Computed values

## Ti₂Si₃ [No. 69]
DFT (r2SCAN) results
incompressibility: 138 GPa

## CoNi₂PtN [No. 123]
DFT (r2SCAN) results
incompressibility: 237 GPa

## AlF3 [Pm-3m]
DFT (r2SCAN) results
incompressibility: 136 GPa
expt.: AlF3 (R-3c): bulk modulus 53.06 GPa (powder, 295 K, diamond-anvil X-ray diffraction)

## HfN [No. 194]
DFT (r2SCAN) results
incompressibility: 274 GPa
expt.: HfN (Fm-3m): bulk modulus 260 GPa

## SrPd₄As₃ [No. 123]
DFT (r2SCAN) results
incompressibility: 105 GPa

## Fe11O12 [P-1]
r²SCAN+U results
incompressibility: 172 GPa

## C₁₅H₁₂O₂ [No. 4]
r²SCAN+rVV10 results
incompressibility: 12 GPa

## GdCBr [No. 12]
r²SCAN+rVV10 results
incompressibility: 33 GPa